Computed values

[PBE+D3(BJ)] Al2GaP2As [I-4m2]: average volume per atom = 21.1 Å³/atom
[PBEsol] half-Heusler ScAuSn [F-43m]: lattice constant a = 6.419 Å, ρ_calc = 9.056 g/cc, nearest-neighbor distance averaged over all atoms = 2.780 Å; vs expt.: a = 6.419 Å (MgAgAs type)
[PBEsol] ScAuGe [P63mc, hexagonal] (remark: doubtful): phonon-limited in-plane resistivity ρab at 300 K = 41.87 μΩ cm, phonon-limited resistivity along the c axis at 300 K = 121.5 μΩ cm, total EPC strength λ = 0.282, electronic mean free path at T = 300 K = 48.12 nm; vs expt.: resistivity 60 μΩ cm (polycrystal, 300 K)
[LDA] AlAg [R-3m, rhombohedral]: density of electronic states g(E) within roughly 0.2 eV on either side of the Fermi level = 0.330 states/eV per atom, Fermi-surface average of vF = 9.734 10⁵ m/s